First-principles data

A (100) slab of Cu₂ZnPbS₄ (I-4, No. 82) (13.9 Å thick film) was studied in DFT-r2SCAN, where its work function equals 5.59 eV.
Within B3LYP, a neutral vacant tellurium site (VTe) (site 1 of 2) in Hg₃SeTe₂ (P3m1, No. 156) (24 atoms/cell) (remark: doubtful: the k-mesh, or the interpolation on it, may be too coarse) is found to have a theoretical widest gap near the Fermi level of 0.764 eV and a theoretical gap between filled and empty levels of 0.764 eV.
Within r²SCAN+rVV10, CsNiCl₃ (P6₃/mmc, No. 194) is found to have an elastic constant C44 of 8.28 GPa, a largest spin moment on one atom of 1.597 μB, a Poisson's ratio (Hill average) of 0.271, a longitudinal speed of sound in a polycrystal of 3.209 km/s, a transverse speed of sound in a polycrystal of 1.798 km/s and an elastic Debye temperature of 201.8 K. In experiments on it, the C44 is 6 GPa (295 K, ultrasonic phase comparison) and the ordered moment is 0.9 μB (for Ni, neutron diffraction).
A (0001) slab of low quartz (SiO₂) (7.3 Å thick film) was studied in DFT (LDA), where its ionization energy equals 8.77 eV. Experimentally, SiO2 (amorphous) has an ionisation energy of 9.4 eV.
chalcopyrite AgGaS2 (I-42d) was studied in vdW-DF, where its theoretical smallest direct gap equals 1.106 eV. Measurements on it find a band gap of 2.73 eV (direct).
Within DFT-HSE06, a sheet of CdF2 is found to have a theoretical widest gap near the Fermi level of 5.909 eV and a theoretical gap between filled and empty levels of 5.909 eV.
Within HSE06@PBE, LiGaCl4 (C2/m) is found to have a theoretical smallest direct gap of 4.562 eV.
A mercury-for-gallium substitution (HgGa) in InGaSe₂ (P6₃mc, No. 186) (biaxial ε∥ = -1.5% on (0001), doping level 1/8) was studied in PBE+D3(BJ) (remark: doubtful), where its substitution energy equals 1.31 eV.